Calculated properties

Au3Pd12Mn (P4/mmm, #123), point defect Zn_Pd (site 5 of 5), 1-in-24 replacement; r2SCAN+rVV10; D(E) averaged from about 0.4 eV below to about 0.4 eV above EF 0.925 states/eV per atom; spin polarisation in the vicinity of the Fermi level -7.44 %; largest atomic spin magnetic moment 4.262 Bohr magnetons
Ta3Si5C8 (P3m1, #156), point defect Ge_C (site 3 of 8), 12.5% Ge-doped; GGA-PBEsol; D(E) averaged from about 0.4 eV below to about 0.4 eV above EF 0.334 states/eV per atom
cubic RuSrO3 (Pm-3m, #221); r²SCAN; bulk modulus 182 GPa [expt.: RuSrO3 (orthorhombic perovskite, Pnma): bulk modulus 192 GPa (powder, 300 K, high-pressure XRD equation of state)]
BiAu2Pd2, (100)-cut slab, approximately 14 Å thick, indexed in the ordered unit cell, with Cu on the outermost Au sites; HSE; work function 4.47 eV
AlFe2MnNb2 (Cmcm, #63); HSE; D(E) averaged from about 0.4 eV below to about 0.4 eV above EF 0.625 states/eV per atom; spin polarisation in the vicinity of the Fermi level 15.48 %; largest atomic spin magnetic moment 3.652 Bohr magnetons
Zr4Mg3 (I4/mmm, #139); r²SCAN; volume 23.0 Å³/atom
SnCu3(11-20) (P63/mmc, #194), thickness t = 11.0 Å; HSE; calculated electronic band gap 0.00 eV [expt.: bulk SnCu3 (phase not stated): band gap 0 eV (a metal, no gap)]
Sc4Ru3Co (I4/mmm), (100) surface, 6.7 Å film; r²SCAN; calculated electronic band gap 0.00 eV
CuPd14Ta (P4/mmm, #123), point defect Ni_Pd (site 3 of 5), 1-in-28 replacement; r²SCAN; D(E) averaged from about 0.4 eV below to about 0.4 eV above EF 0.908 states/eV per atom; spin polarisation in the vicinity of the Fermi level -7.23 %; M_tot per cell 2.122 Bohr magnetons; largest atomic spin magnetic moment 1.208 Bohr magnetons
Al3Dy (Pm-3m, #221); r2SCAN+SOC; D(E) averaged from about 0.2 eV below to about 0.2 eV above EF 1.175 states/eV per atom; largest atomic spin magnetic moment 4.587 Bohr magnetons; maximum absolute local orbital moment 0.987 Bohr magnetons
Sn2W2Te3S5 (P1, #1); DFT-LDA (remark: doubtful: the cells may differ in a second way, such as a distortion that only some of them made, so their differences needn't come from the stated change); D(E) averaged from about 0.4 eV below to about 0.4 eV above EF 0.473 states/eV per atom
Al5Ga (P-3m1, #164), point defect Pb_Ga, 1-in-4 replacement; vdW-DF-cx (remark: doubtful: it includes the strain energy of another functional's geometry); substitutional energy 1.19 eV
In2Te (C2/m), (001) surface, 12.6 Å film; r²SCAN; D(E) averaged from about 0.2 eV below to about 0.2 eV above EF 0.206 states/eV per atom
AlGa2PAs2(010) (Imm2, #44), thickness t = 11.9 Å; HSE; surface energy per unit area 0.66 J m-2
BaGe7As6P6 (P-1); r²SCAN; mean As–neighbor distance (3 nearest neighbors) 2.421 Å
SnBa5S6(010) (C2/m, #12), thickness t = 19.9 Å; HSE; surface energy per unit area 0.57 J m-2
Sr5Si4(010) (C2/m, #12), thickness t = 4.8 Å; HSE; work function 2.37 eV
Co3Fe4 (I4/mmm, #139), point defect Fe_Co⁰ (site 2 of 2), 35-atom simulation cell; GGA-PBEsol; D(E) averaged from about 0.4 eV below to about 0.4 eV above EF 0.771 states/eV per atom; spin polarisation in the vicinity of the Fermi level -48.35 %; M_tot per cell 79.28 Bohr magnetons; largest atomic spin magnetic moment 2.752 Bohr magnetons
Rh4MnTi5(110) (P4/mmm, #123), thickness t = 6.3 Å; r²SCAN (remark: doubtful); D(E) averaged from about 0.2 eV below to about 0.2 eV above EF 0.642 states/eV per atom; spin polarisation in the vicinity of the Fermi level -11.59 %; largest atomic spin magnetic moment 3.858 Bohr magnetons
Sn2GaTi6 (P31m, #157); r²SCAN; D(E) averaged from about 0.4 eV below to about 0.4 eV above EF 0.859 states/eV per atom
CuLaBaS2Se (Cmcm, #63); optB88-vdW; calculated max. energy gap near EF 1.303 eV; calculated HOMO-LUMO gap 1.303 eV
InAu2Y, (110)-cut slab, roughly 7 Å in thickness, outermost Au sites occupied by Ag; HISS; D(E) averaged from about 0.2 eV below to about 0.2 eV above EF 0.517 states/eV per atom
ordered MgSe0.25Te0.75 (R3m, #160), point defect Br_Se, 1-in-4 replacement; r²SCAN; substitutional energy 1.73 eV
GaAlAsSb (Pmc21); r²SCAN; calculated electronic band gap 0.52 eV